- HfTiMnPd [P4mm]: GGA-PBEsol bulk modulus K 178 GPa
- Sr<sub>2</sub>Y<sub>2</sub>CuAgSe<sub>6</sub> [Amm2]: HSE average volume per atom 25 Å^3/atom
- wurtzite cadmium(II) telluride, at p = 4 GPa: HSE (remark: without LO-TO splitting) highest optical phonon frequency at Γ 164 1/cm; vs experiment: CdTe (F-43m) at ambient pressure: highest zone-centre phonon 141 cm⁻¹ (Raman scattering)
- La<sub>2</sub>Zn<sub>2</sub>AsSbO<sub>2</sub> [P4mm], +1.6% equibiaxial strain in (001): r²SCANh theoretical E<sub>g</sub>^dir 0.944 eV
- Fr<sub>6</sub>O<sub>2</sub>IBr [P-6m2]: HSE theoretical E<sub>g</sub> 2.3 eV
- PdNi<sub>3</sub>Si<sub>2</sub> [P4mm]: GGA-PBEsol intrinsic resistivity at 300 K 13 micro-ohm cm
- BaSrAl<sub>2</sub>Ga<sub>2</sub>O<sub>8</sub> [P-3], +1% equibiaxial strain in (0001): PET-MAD-S 1.6 (machine-learned potential) average volume per atom 14 Å^3/atom
- Mg5SSe4 [Immm]: r²SCANh+SOC theoretical E<sub>g</sub>^dir 3.004 eV
- MgCd<sub>5</sub>S<sub>6</sub> [Cm]: r²SCAN shortest center-to-vertex distance in the Cd coordination polyhedron 2.538 angstrom, longest Cd bond length in the first coordination shell 2.552 angstrom
- Mg<sub>2</sub>CdZnO<sub>4</sub> [P-4m2], +2% equibiaxial strain in (001): r²SCAN average volume per atom 13 Å^3/atom
- Hf2Mo [P-3m1]: r²SCAN average volume per atom 19 Å^3/atom
- TaNbCo<sub>6</sub>Al<sub>4</sub> [I4/mmm], -0.75% equibiaxial strain in (001): r²SCAN average volume per atom 12 Å^3/atom
- In<sub>2</sub>PAs [R3m], +1% equibiaxial strain in (0001): GFN1-xTB (tight binding) lowest zone-center optical phonon frequency (negative if imaginary) 18.79 1/cm
- LaYNiCu [Amm2]: SCAN (remark: doubtful: it includes the strain energy of another functional's geometry) E<sub>form</sub> -0.3 eV/atom
- La<sub>2</sub>YScO<sub>6</sub> [P1]: r²SCAN electron effective mass m* 0.70 m_0
- NbNi<sub>8</sub> [I4/mmm]: MACE-MPA-0 (machine-learned potential) elastic stiffness coefficient c<sub>44</sub> 119.3 GPa, Poisson's ratio (Hill) 0.319, longitudinal acoustic velocity (polycrystalline average) 6.038 km/s, v<sub>t</sub> (polycrystal) 3.111 km/s, Debye temperature (elastic) 457.8 K
- LaCu<sub>2</sub>Ga [R-3m]: HSE lowest zone-center optical phonon frequency (negative if imaginary) 56.50 1/cm
- Sr2FeO2F2 [I4/mmm]: PET-OMat-S (machine-learned potential) (remark: without LO-TO splitting) highest optical phonon frequency at Γ 481 1/cm
- CaPtCu<sub>2</sub> [R3m]: LDA theoretical E<sub>g</sub> 0.0 eV
- NdNi4Ag [F-43m]: GGA-PBEsol (remark: doubtful) electronic DOS in a window of about ±0.2 eV centered on the Fermi energy 1.810 states/eV per atom, near-E<sub>F</sub> spin polarization 69.55 %
- BaSiCl<sub>4</sub>F<sub>2</sub> [I4/mmm]: GGA-PBEsol relative permittivity ε<sub>r</sub> (electronic contribution, averaged over directions) 2.440, zero-frequency electronic refractive index (directional average) 1.562, refractive index difference n<sub>e</sub> − n<sub>o</sub> -0.176
- Mo<sub>3</sub>Cu [Immm]: optB88-vdW E<sub>form</sub> 0.3 eV/atom
- InSbS<sub>4</sub> [P2/m], [010] axis strained uniaxially by -1.5%: LDA+SOC theoretical E<sub>g</sub>^dir 0.611 eV
- Ca<sub>6</sub>Se<sub>3</sub>O<sub>2</sub> [C2/m], -1% equibiaxial strain in (001): r²SCAN (remark: without LO-TO splitting) highest optical phonon frequency at Γ 317 1/cm
- Sr3Sc2O6 [I4/mmm], +1.2% biaxial strain in the (001) plane: vdW-DF3-opt1 total energy per atom referenced to zero strain 2.949 meV/atom, half-trace of the in-plane stress tensor (compression negative) 2.793 GPa
- Ir<sub>2</sub>CoNi [I-4m2]: r²SCAN+rVV10 (remark: doubtful: a missing or small moment may come from starting with too little spin, or none) electronic DOS in a window of about ±0.2 eV centered on the Fermi energy 1.118 states/eV per atom, Fermi velocity averaged over the Fermi surface 3.465 10⁵ m/s
- La4Cu3Zn [P4/mmm], at 8 GPa: MS-PBEl average volume per atom 22 Å^3/atom
- Cu2ZrP2 [P-3m1], +3% uniaxial strain along [0001]: PET-OMat-S (machine-learned potential) (remark: without LO-TO splitting) highest optical phonon frequency at Γ 319 1/cm
- FeAu2Cu [P4/mmm]: GGA-PBEsol (remark: without LO-TO splitting) highest optical phonon frequency at Γ 224 1/cm
- BeCu<sub>2</sub>GeTe<sub>2</sub>Se<sub>2</sub> [C2]: PBEsol0 average volume per atom 22 Å^3/atom
- LuSbO<sub>4</sub> [P2/c]: MACE-MPA-0 (machine-learned potential) E<sub>form</sub> -2.6 eV/atom
- MgHg<sub>2</sub>Te<sub>3</sub> [Cmc2<sub>1</sub>]: r²SCAN harmonic average of the effective mass of holes over crystal directions 0.195 m_0